Computed values

gadolinium oxysulfide in I4/mmm, no. 139 by PBEsol → volume 16.9 Å^3/atom; vs measured: Gd2O2S (P-3m1): volume = 17.12 Å³/atom (diffraction)
tungsten trisulfide in Imma, no. 74 by GFN1-xTB (tight binding) → volume 19.4 Å^3/atom
zinc-blende aluminum nitride by PBE+D4 → volume 10.4 Å^3/atom; vs measured: AlN (P63mc): volume = 10.43 Å³/atom (diffraction)
B2 rhodium aluminide by LAK → volume 13.6 Å^3/atom
InGa2N2Sb in P3m1, no. 156 by PBE → volume 17.7 Å^3/atom
hcp zirconium by PBEsol → volume 22.4 Å^3/atom; vs measured: volume = 23.28 Å³/atom (diffraction)
Mg3MnTe4 in P-4m2, no. 115, +2.25% biaxial strain in the (001) plane by MACE-MPA-0 (machine-learned potential) → volume 34.5 Å^3/atom
GaAl2As3 in P3m1, no. 156 by GFN1-xTB (tight binding) → volume 22.4 Å^3/atom
silica in Pccn, no. 56, +1% biaxial strain in the (100) plane by r2SCAN → volume 13.7 Å^3/atom; vs measured: unstrained SiO2 (P3221): volume = 12.55 Å³/atom (diffraction)
MgSnZnO3 in P3m1, no. 156 by PBE → volume 15.0 Å^3/atom
Ir3PdGeSi3 in Pm by PET-OMat-S (machine-learned potential) → volume 15.1 Å^3/atom
AuO2 in Cmcm by PBE+D3(BJ) (remark: doubtful) → volume 13.9 Å^3/atom
Cu2NiTi3S8 in R-3m, no. 166, -0.8% biaxial strain in the (0001) plane by PBE → volume 17.5 Å^3/atom
Hg3ZnSe2TeS in Pm by MACE-MPA-0 (machine-learned potential) → volume 29.6 Å^3/atom
HgSbS2 in R-3m by SevenNet-0 (machine-learned potential) → volume 23.3 Å^3/atom
Li4Co3OF8 in Cm, -1% biaxial strain in the (100) plane by r2SCAN → volume 9.2 Å^3/atom
MgZn5O6 in P-4m2, -0.75% uniaxial strain along [100] by rigid-ion Morse (force field) → volume 11.7 Å^3/atom
Cd3Zn3S5Se in P3m1, no. 156, +1% uniaxial strain along [11-20] by PBEsol → volume 22.5 Å^3/atom
B2 cobalt aluminide in Pm-3m, no. 221 by PBEsol → volume 11.3 Å^3/atom
Mo3Al8 in C2/m, no. 12, -1% uniaxial strain along [010] by r2SCAN → volume 14.8 Å^3/atom
LiNa2SbI6 in P4/m, no. 83 by SevenNet-l3i5+D3(BJ) (machine-learned potential) → volume 36.7 Å^3/atom
KYHf2O6 in Amm2, no. 38 by LAK → volume 13.9 Å^3/atom
Li4Ti2SiGeO10 in P-4m2, +3.6% biaxial strain in the (001) plane by PET-MAD-S 1.6 (machine-learned potential) → volume 10.6 Å^3/atom
ordered Hf0.25Ti0.75O2 in Cmmm, no. 65, +1.5% uniaxial strain along [010] by PET-OMat-S (machine-learned potential) → volume 11.3 Å^3/atom